Computed values

When unstrained Cu (Fm-3m) is measured, the volume is 11.58 Å³/atom (diffraction). We ran DFT (LDA) on Cu (space group Fm-3m) (+1.5% biaxial strain in the (110) plane) and found that its cell volume per atom is 11.1 Å³ per atom.
When potassium gold sulfide (KAuS2) (space group P4/mbm) is calculated with PBEsol+D3(BJ), the ⟨ε_∞⟩ is 6.534 and the long-wavelength index of refraction (isotropic average) is 2.556.